First-principles data

At the r2SCAN+rVV10+SOC level, Ga2AlN3 (gallium aluminum nitride) [#44] shows a V/N of 11.0 Å³/atom.
At the PET-OMAD-S (machine-learned potential) level, galena (PbS) [Fm-3m] shows a V/N of 25.7 Å³/atom. As measured, PbS (Fm-3m) has a volume of 26.06 Å³/atom (250 K, diffraction).
At the DFT-PBEsol level, Zr2NO [#166] (external pressure of 7.5 GPa) shows a V/N of 11.5 Å³/atom.
At the CHGNet 0.3.0+D3(BJ) (machine-learned potential) level, Ta2O5 (tantalum oxide) [#65] (P2/m starting geometry) shows a V/N of 14.0 Å³/atom. Experiment gives Ta2O5 (Pmmm) a volume of 12.73 Å³/atom (diffraction).
At the DFT-PBE level, SnSi3C4 [#156] ((0001) plane strained biaxially by +3%) shows a V/N of 12.5 Å³/atom.
According to SevenNet-l3i5 (machine-learned potential), Zr2CoCu [Pm] has a V/N of 17.1 Å³/atom.
According to SevenNet-0 (machine-learned potential), half-Heusler YPdBi has a V/N of 25.5 Å³/atom.
According to DFT-PBEsol, intermetallic Mn2Fe3Co7 [#69] (remark: doubtful) has a V/N of 10.4 Å³/atom.
At the DFT-PBE level, AlTiTaO6 (aluminum titanium tantalum oxide) [#102] shows a V/N of 10.6 Å³/atom.
According to DFT-PBEsol, SnSi9 (tin silicide) [#119] has a V/N of 21.3 Å³/atom.
At the DFT-PBE level, BaReH9 (barium rhenium hydride) [#194] shows a V/N of 10.5 Å³/atom.
According to DFT-PBEsol, Re2N3F3 [C2] (+0.75% uniaxial strain along [001]) has a V/N of 12.7 Å³/atom.